DFT results

DFT (r2SCAN) predicts that KSrSb (P63/mmc) has a lowest optical phonon at the zone centre (negative if imaginary) of 71.62 cm⁻¹, a mean lattice thermal conductivity at 300 K of 1.589 W/(m K), a lattice thermal conductivity across the c axis at 300 K of 1.594 W/(m K), a lattice thermal conductivity along the c axis at 300 K of 1.577 W/(m K) and a mean lattice thermal conductivity at 300 K with a single isotope of each element of 1.596 W/(m K).

optB86b-vdW+SOC gives VWO₅ (Amm2, no. 38) a calculated band gap of 0.0 eV.

DFT (r2SCAN) gives BaCuZn₂Ga (Imm2, no. 44) a volume of 21 Å³ per atom.

PET-OMAD-S (machine-learned potential) predicts that Mo₂CoB₂ (Immm, no. 71) has a volume of 10 Å³ per atom.

BEEF-vdW gives TiTaAlC (P63mc) a volume of 14 Å³ per atom.

DFT (PBEsol) gives BeZn₂Te₃ (P3m1, no. 156) (pressure: 1.5 GPa) a calculated band gap of 1.8 eV.

DFT (LDA) gives trigonal cesium nonachlorodibismuthate a volume of 29 Å³ per atom.

DFT (r2SCAN) predicts that B₃N₂P (C222, no. 21) has a formation energy of -0.5 eV per atom.

DFT (r2SCAN) predicts that Mg₆SO₃Se₂ (P1, no. 1) ((100)-plane biaxial strain: +2%) has an energy relative to the unstrained cell of 6.267 meV/atom and a mean in-plane stress, positive in tension of 2.840 GPa.

DFT (PBEsol) predicts that Hg₃PtSn₈ (Pm3̄m, no. 221) has a volume of 27 Å³ per atom.

SG4 predicts that BaSr5Si2O10 (Fmm2) has a mean electron effective mass of 0.41 electron masses.

When unstrained CuGaS2 (chalcopyrite, I-42d) is measured, the highest zone-centre phonon is 372 cm⁻¹ (Raman spectroscopy). PET-MAD-S 1.6 (machine-learned potential) gives chalcopyrite CuGaS2 (I-42d) (+0.75% biaxial strain in the (001) plane) (remark: without LO-TO splitting) a highest zone-center phonon frequency of 344 cm⁻¹.

PET-MAD-S 1.6 (machine-learned potential) gives Zn₂Hg₄Se₅Te (P3m1, no. 156) (+3% biaxial strain in (101̄0), no Poisson relaxation) an energy relative to the unstrained cell of 16.75 meV/atom and a mean in-plane stress, positive in tension of 2.970 GPa.

mBEEF gives zinc hexafluorotitanate (ZnTiF₆) (C2/m, no. 12) (remark: doubtful) a hole mass (harmonic mean over directions) of 1.309 m_e.

hybrid DFT (HSE06) gives AuGe₂SiP₄ (Fmm2, no. 42) (remark: doubtful: it includes the strain energy of another functional's geometry) a formation energy of 0.0 eV per atom.

PET-OMat-S (machine-learned potential) predicts that SrCu₂GeS₂Se₂ (C2, no. 5) has a bulk modulus of 37 GPa.

DFT (PBEsol) predicts that Zr₂Ti₃MoC₆ (P4/mmm, no. 123) has a lowest optical phonon at the zone centre (negative if imaginary) of 113.8 cm⁻¹.

hybrid DFT (HSE06) predicts that luzonite Cu₃AsS₄ (under uniaxial strain of +3% in the [100] direction, other dimensions fixed) has an energy relative to the unstrained cell of 5.064 meV/atom and a uniaxial stress, positive in tension of 2.884 GPa.

hybrid DFT (HSE06) predicts that Na₅H₄Cl (Immm, no. 71) has a formation energy of -0.5 eV per atom.

hybrid DFT (HSE06) gives Tl2PbI4 (C2/m) (remark: doubtful: it relaxed to a cell whose proportions differ from the given one's by over 8%) a volume of 47 Å³ per atom.

PET-OMAD-S (machine-learned potential) predicts that NbTiSiGe₃ (C2, no. 5) has a volume of 15 Å³ per atom.

Experimentally, unstrained NbRuSi (TiFeSi type, oI36, Ima2) has a band gap of 0 eV (a metal, no gap). hybrid DFT (HSE06) predicts that NbRuSi (P-6m2) (+3% biaxial strain in the (10-10) plane, other dimensions held) has a calculated band gap of 0.0 eV.

HSE12 predicts that Ag₃Cd₂BiO₆ (C2/m, no. 12) ((010)-plane biaxial strain: -3%) has an energy relative to the unstrained cell of 20.52 meV/atom and a mean in-plane stress, positive in tension of -7.123 GPa.

DFT (PBEsol) gives Y₂PtAu (Amm2, no. 38) a density of states within about 0.2 eV of the Fermi level of 0.619 states/eV per atom, a mean Fermi velocity of 4.442 10⁵ m/s, a shear modulus (Hill average) of 31.66 GPa, a Young's modulus (Hill average) of 86.13 GPa, a Drude plasma energy (mean over directions) of 4.161 eV and a resistivity times mean free path, ρλ (mean over directions) of 15.69 10⁻¹⁶ Ω m².

SG4 gives Hf₄RhIn (P4/mmm, no. 123) a calculated band gap of 0.0 eV.

SevenNet-l3i5+D3(BJ) (machine-learned potential) gives HfN₂O₆F₂ (P3̄m1, no. 164) (remark: doubtful: it relaxed to a cell whose proportions differ from the given one's by over 8%; without LO-TO splitting) a highest zone-center phonon frequency of 1159 cm⁻¹.

DFT (PBEsol) predicts that TaNbSi₃C₅ (P3m1, no. 156) has a volume of 12 Å³ per atom.

r2SCAN+D3(BJ)-ATM gives CuGaC4P3N (R3m) (remark: doubtful) a mean electron effective mass of 1.20 electron masses.

DFT (PBEsol) gives Tl₃VSe₄ (I4̄3m, no. 217) ((111)-plane biaxial strain: +3%) an energy relative to the unstrained cell of 4.013 meV/atom and a mean in-plane stress, positive in tension of 0.813 GPa.

AM05 predicts that MnPd₅P (P4/mmm, no. 123) (at the lattice parameters of MnNi₅P) has a calculated band gap of 0.0 eV.

hybrid DFT (HSE06) gives Cu₃Sn (Pm3̄m, no. 221) (remark: without LO-TO splitting) a highest zone-center phonon frequency of 191 cm⁻¹.

SCAN gives TlNaAg₂Se₂ (P3̄m1, no. 164) (at the lattice parameters of KNaAg₂Se₂) (remark: doubtful: the gap is so narrow that the bands may be crossed or inverted) a calculated smallest direct gap of 0.101 eV.